Computed values

SrCuZn2Sn (Imm2) / DFT (PBEsol) / bulk modulus 62 GPa
MgZr2C (R-3m), same cell size and shape as MgTi2C / HSEsol / computed band gap 0.00 eV
Hf4SnPbAs6 (I-42m) / hybrid DFT (HSE06) / volume 20.3 Å³ per atom
ZnPt2Si2 (C2/m) / HSE12 / computed band gap 0.00 eV
MAX-phase V2GaN / r2SCAN+D3(BJ)-ATM / formation energy -0.88 eV per atom
zinc-blende boron phosphide, uniaxial [001] strain of -1.6% / r2SCAN+rVV10 / energy relative to the unstrained cell 3.231 meV/atom / uniaxial stress, positive in tension -5.410 GPa
niobium monoxide (P4/nmm), same cell size and shape as VO / PBEsol+DMFT / largest lasting moment of a d shell in the paramagnet 0.053 μB / largest instantaneous moment of a d shell 1.518 μB / mass enhancement of the quasiparticles 1.083
MgZnSe2 (Pmn21) / HSE12s / computed band gap 3.03 eV
TaNb2Mo3 (Cmmm) / MACE-MPA-0 (machine-learned potential) / bulk modulus 261 GPa
HfW2TiSi4 (Pm) / DFT (PBEsol) (remark: doubtful) / electron-phonon coupling constant λ 0.228 / electrons' mean free path at 300 K 7.280 nm
LaAl4AgS8 (R3m) / PET-OMat-S (machine-learned potential) / formation energy -1.15 eV per atom
vanadium diphosphide (P6/mmm) / HSE12s / volume 12.7 Å³ per atom
Ti4CuC2Sb (P-6m2) / DFT (PBEsol) / volume 13.5 Å³ per atom
V2NbSi2 (P4/mbm) / DFT-LDA / density of states within about 0.2 eV of the Fermi level 0.855 states/eV per atom
Pb4CdTe5 (Immm) / GFN1-xTB (tight binding) / volume 30.0 Å³ per atom
Hf3SnH (Pm-3m) / optB88-vdW / density of states within about 0.2 eV of the Fermi level 0.891 states/eV per atom
NbMo2VSi4 (Pmm2) / r2SCAN+D3(BJ)+SOC (remark: doubtful: it includes the strain energy of another functional's geometry) / formation energy -0.26 eV per atom
Zn2Sn2S3Se (Cm) / DFT (r2SCAN) (remark: doubtful: it relaxed to a cell whose proportions differ from the given one's by over 8%) / formation energy -0.61 eV per atom
Hf2ZrTe3H6 (Cm) / DFT (r2SCAN) (remark: without LO-TO splitting) / highest zone-center phonon 1313 cm⁻¹
NbPt3 (Pm-3m) / hybrid DFT (HSE06) / lowest optical phonon at the zone centre (negative if imaginary) 105.7 cm⁻¹
HP1-silicon disulfide / HSE06+D3 (remark: without LO-TO splitting) / highest zone-center phonon 617 cm⁻¹; vs experimental value: SiS2 (bulk chain structure of edge-sharing tetrahedra, Ibam): highest zone-centre phonon 630 cm⁻¹ (Raman)
Mo4SeTe7 (Cm) / r2SCAN+rVV10 (remark: doubtful) / electron effective mass 0.64 electron masses
Zn2GeO4 (Imma) / HISS / computed band gap 4.40 eV; vs experimental value: Zn2GeO4 (willemite, R-3): band gap 4.6 eV
Ca2YCu3 (P4/mmm) / HISS / density of states within about 0.2 eV of the Fermi level 0.588 states/eV per atom